Computed values

Within DFT (r2SCAN), CrBiS2 [R-3m] is found to have a mean atomic volume of 21.9 Å³ per atom.
Mg2Cd2TeSe3 [Pm] was studied in DFT-PBEsol, where its calculated bandgap equals 1.27 eV.
Within DFT-PBEsol, Ag2HgGeSe2Te2 [P1] is found to have a mean atomic volume of 28.0 Å³ per atom.
Ca2La3YO8 [Amm2] was studied in DFT-PBEsol (remark: doubtful), where its hole conductivity effective mass (directional harmonic mean) equals 1.168 m0.
Within DFT-PBEsol, BaAl2ZrO6 [P4/mmm] is found to have a mean atomic volume of 10.4 Å³ per atom.
Experiment gives LiO (P63/mmc) a volume of 8.47 Å³/atom (diffraction). LiO [F-43m] was studied in DFT (LDA), where its mean atomic volume equals 10.3 Å³ per atom.
Rh3Zn [Imm2] was studied in DFT-PBEsol, where its heat of formation equals -0.16 eV per atom.
Within WC, FePt2Co [Pmmm] is found to have a magnetization M of 1.37 μB per atom.
In the lab, Sr2YNbO6 (P21/c) at ambient pressure shows a band gap of 3.9 eV (powder, diffuse reflectance). double perovskite Sr2YNbO6 (pressure: 8 GPa) was studied in mBEEF, where its calculated bandgap equals 3.97 eV.
CrPt7 [Fm-3m] was studied in LAK, where its N(E) within ~0.2 eV of E_F equals 1.721 states/eV per atom and its largest local magnetic moment (spin contribution) equals 0.336 Bohr magnetons.
Within DFT-PBEsol, CoPd2PtNi4 [P4/mmm] is found to have a D_calc of 11.97 g/cm³, a mean nearest-neighbor separation of 2.543 Å, a lattice parameter along the a axis of 3.704 Å, a c-axis lattice parameter of 7.095 Å and an average nearest-neighbor distance at the 12-coordinate Co site of 2.554 Å.
Ti3Fe4Ga [P4/mmm] (under biaxial strain of +3% in the (001) plane) was studied in DFT-PBEsol, where its optical reflectivity at a wavelength of 589 nm equals 59.08 %, its real refractive index (589 nm) equals 4.573, its extinction coefficient at 589 nm equals 3.693, its real refractive index (193 nm) equals 1.165 and its extinction coefficient at 193 nm equals 2.188.
Mn2Ga2AlIn [Pmm2] (Pmm2-ordered, unlike-pair fraction 100%) was studied in DFT-PBEsol, where its magnetization M equals 0.46 μB per atom.
In the lab, unstrained TiB (Pnma) shows a band gap of 0 eV (a metal, no gap). B27-TiB (under biaxial strain of -1.2% in the (010) plane) was studied in hybrid DFT (HSE06), where its calculated bandgap equals 0.00 eV.
Within DFT (LDA), TiCoCuZn [F-43m] is found to have a magnetization M of 0.00 μB per atom.
COSe [R3m] (+3% biaxial strain in the (10-10) plane) was studied in rVV10 (remark: without LO-TO splitting), where its highest Γ-point phonon frequency equals 1914 cm⁻¹.